Calculated properties

LDA gives ordered W0.5Mo0.5AsBr [P3m1] a directionally averaged hole effective mass (harmonic mean) of 1.594 mₑ.
r2SCAN gives Mn2Sc2Ta [Cmmm] a density of states within about 0.2 eV of the Fermi energy of 1.103 states/eV per atom, a degree of spin polarisation around EF of -31.08 % and a largest local spin magnetic moment μ_spin of 2.516 μB.
DSH predicts that Sn3Ge2SiN8 [R3m] (+1% uniaxial strain along [1-100]) has a calculated minimum direct band gap of 2.182 eV.
MACE-MPA-0 (machine-learned potential) predicts that O5Zr3 [C2/c] has an E_f of -3.16 eV/atom.
r2SCAN+D3(BJ) predicts that C6H10Cl4N4Sn [P-1] has a mass density of 1.968 g/cm3, an average nearest-neighbor distance ⟨dNN⟩ of 1.288 Å, a cell parameter a of 7.079 Å, a b-axis lattice constant of 7.256 Å, a lattice parameter c of 7.428 Å and a mean distance between the tin site and the 4 closest atoms of 2.718 Å.
HSE06 predicts that CdHgO6Zn4 [P3m1] has a calculated minimum direct band gap of 0.386 eV and a directionally averaged hole effective mass (harmonic mean) of 0.883 mₑ.
r2SCAN gives hexagonal OZr [P-62m] (under biaxial strain of +0.5% in the (0001) plane) a cell parameter a of 5.313 Å, a lattice parameter c of 3.183 Å, a mass density of 6.865 g/cm3, an average nearest-neighbor distance ⟨dNN⟩ of 2.190 Å, a minimum first-shell coordination distance d_min of O of 2.152 Å and a distance from O to its farthest first-shell neighbor of 2.267 Å.
r2SCAN predicts that AgCd2GaSe4 [Cm] (under biaxial strain of +1% in the (010) plane) has a volume per atom of 27.2 Å³ per atom.
r2SCAN+D4 gives 36H-CSi [P3m1] (+4.5% uniaxial strain parallel to [0001]) an energy relative to the unstrained structure of 34.64 meV/atom and a uniaxial stress (+ tensile, − compressive) of 23.21 GPa.
SOGGA gives Cd8Pb [I4/mmm] a volume per atom of 21.8 Å³ per atom.
r2SCAN predicts that Pt5Rh [P4/mmm] has a cell parameter a of 2.768 Å, a lattice parameter c of 11.80 Å, a mass density of 19.80 g/cm3, an average nearest-neighbor distance ⟨dNN⟩ of 2.746 Å, a minimum first-shell coordination distance d_min of Pt of 2.723 Å and a distance from Pt to its farthest first-shell neighbor of 2.802 Å.
HSE06 predicts that TiWIrCu [Pm] (on the lattice of TiWNiCu) has a density of states within about 0.2 eV of the Fermi energy of 0.465 states/eV per atom.
non-SCC DFTB (tight binding) gives quartz (O2Si) [P3221] (strained +4.5% in shear between [0001] and [11-20]) an energy relative to the unstrained structure of 3.584 meV/atom and a shear component of the stress tensor of 2.010 GPa.
r2SCAN predicts that Ca4ClHN2 [R-3m] has a volume per atom of 17.5 Å³ per atom.
SCAN0 predicts that AsLa3S3 [P21/m] (-1.6% uniaxial strain parallel to [001]) has a calculated minimum direct band gap of 1.659 eV.
MACE-MPA-0 (machine-learned potential) gives CrMg3N4 [C2/m] a volume per atom of 11.9 Å³ per atom.
PBEsol gives FeIr2W [P4/mmm] (fixed NbFeIr2 cell) a density of states within about 0.2 eV of the Fermi energy of 0.671 states/eV per atom, an average Fermi velocity of 3.916 10⁵ m/s, a VRH shear modulus G of 198.4 GPa, a Young's modulus E in the Hill approximation of 489.0 GPa, an elastic stiffness coefficient c11 of 485.1 GPa and an elastic stiffness coefficient c12 of 190.3 GPa.
r2SCAN+rVV10 predicts that HfNbS4 [P-3m1] (uniaxial strain ∥ [1-100]: +2.4%, transverse dimensions constant) has an average nearest-neighbor distance ⟨dNN⟩ of 2.514 Å, a minimum first-shell coordination distance d_min of Hf of 2.520 Å and a distance from Hf to its farthest first-shell neighbor of 2.537 Å.
SCAN predicts that CdO4U [Cmmm] (+1.6% uniaxial strain parallel to [001]) has a volume per atom of 14.2 Å³ per atom. In experiments on unstrained CdO4U (Cmmm), the volume is 14.09 Å³/atom (diffraction).
HSE06 gives BiHSrZn [P3m1] a calculated energy band gap of 1.24 eV.
HSE06+D3 gives As2Bi4O3 [P-3m1] a volume per atom of 20.6 Å³ per atom.
PBEsol predicts that Sn6S2SeTe3 [Pmmm] has a density of states within about 0.4 eV of the Fermi energy of 0.146 states/eV per atom.
r2SCAN gives Al3Cu2 [I4/mmm] a mass density of 5.023 g/cm3, an average nearest-neighbor distance ⟨dNN⟩ of 2.605 Å, a cell parameter a of 2.750 Å, a lattice parameter c of 18.18 Å and a mean distance between the copper site and the 14 closest atoms of 2.799 Å.
PBE0 predicts that Sn4Pb2STe5 [P3m1] (-1.5% uniaxial strain along [11-20]) (remark: doubtful: the cells may differ in a second way, such as a distortion that only some of them made, so their differences needn't come from the stated change) has a calculated energy band gap of 0.99 eV.